Calculated properties

EAM (force field) gives tetragonal TiTaW<sub>2</sub> [P4mm, tetragonal] a bulk modulus of 213 GPa.
DFT (PBE) predicts that hcp Os (under an applied pressure of 6 GPa) has an electronic density of states near the Fermi level (within about 0.2 eV) of 0.589 states/eV per atom, a mean Fermi velocity ⟨v<sub>F</sub>⟩ of 7.817 10⁵ m/s, an orientationally averaged unscreened plasma frequency of 8.476 eV, a free-carrier plasma energy in the ab plane of 7.989 eV, a ħω_p,c of 9.373 eV and a bulk resistivity × MFP, directional mean of 5.532 10⁻¹⁶ Ω m².
When TaC (Fm-3m) is measured, the volume is 11.04 Å³/atom (diffraction). PET-OMAD-S (machine-learned potential) gives WC-type TaC an atomic volume of 11.3 Å^3/atom.
HSE03 predicts that tetragonal B<sub>2</sub>AsBi [P-4m2, tetragonal] has a calculated direct gap E<sub>g</sub>,dir of 1.150 eV.